Within DFT (PBE), ZnGa2Se4 (I-4) (on the lattice of ZnIn2Se4) is found to have a Hill-averaged shear modulus GH of 19.11 GPa, an E_VRH of 44.13 GPa, an elastic tensor component C11 of 36.67 GPa, an elastic tensor component C12 of 12.79 GPa and an elastic tensor component C13 of 12.09 GPa.
Al3Cu2Ru5 (P2/m, monoclinic) was studied in PET-OMat-S (machine-learned potential), where its Hill-averaged shear modulus GH equals 82.17 GPa and its E_VRH equals 216.7 GPa.
Li2SbNbO6 (R-3, rhombohedral) was studied in PET-OMat-S (machine-learned potential), where its Hill-averaged shear modulus GH equals 91.98 GPa, its E_VRH equals 226.4 GPa, its elastic tensor component C11 equals 261.5 GPa, its elastic tensor component C12 equals 54.04 GPa, its elastic tensor component C13 equals 94.64 GPa and its elastic tensor component C33 equals 254.7 GPa.
Sn2SSe (P4/mmm, tetragonal) was studied in DFT (LDA), where its Hill-averaged shear modulus GH equals 31.47 GPa, its E_VRH equals 80.78 GPa, its elastic tensor component C11 equals 103.6 GPa, its elastic tensor component C12 equals 69.28 GPa, its elastic tensor component C13 equals 13.51 GPa and its elastic tensor component C33 equals 159.3 GPa.
Within PET-OMat-S (machine-learned potential), Pd2GeSi (P4mm) is found to have a Hill-averaged shear modulus GH of 39.88 GPa, an E_VRH of 108.8 GPa, a VRH Poisson's ratio of 0.364, an isotropic aggregate VP of 4.687 km/s, a S-wave velocity of the polycrystalline material of 2.164 km/s and a ΘD (elastic) of 292.4 K.
Within DFT (PBEsol), cubic dimagnesium germanide is found to have a Hill-averaged shear modulus GH of 43.92 GPa, an E_VRH of 103.0 GPa, an elastic tensor component C11 of 112.3 GPa, an elastic tensor component C12 of 22.62 GPa, an elastic tensor component C44 of 43.31 GPa and a VRH Poisson's ratio of 0.173. In the lab, it shows a shear modulus of 46.9 GPa (single crystal, isotropic average of measured single-crystal elastic constants), a C11 of 117.9 GPa (sound velocities), a C12 of 23 GPa (sound velocities) and a C44 of 46.5 GPa.
WTeO6 (P21, monoclinic) was studied in PET-OMat-S (machine-learned potential), where its Hill-averaged shear modulus GH equals 105.0 GPa, its E_VRH equals 245.3 GPa, its VRH Poisson's ratio equals 0.168, its isotropic aggregate VP equals 6.505 km/s, its S-wave velocity of the polycrystalline material equals 4.109 km/s and its ΘD (elastic) equals 564.0 K.
CuPt-ordered GaAlAs2 (R3m) was studied in vdW-DF-C09, where its Hill-averaged shear modulus GH equals 39.96 GPa, its E_VRH equals 100.6 GPa, its VRH Poisson's ratio equals 0.259, its empirical Vickers hardness estimate equals 6.035 GPa and its isotropic aggregate VP equals 5.286 km/s.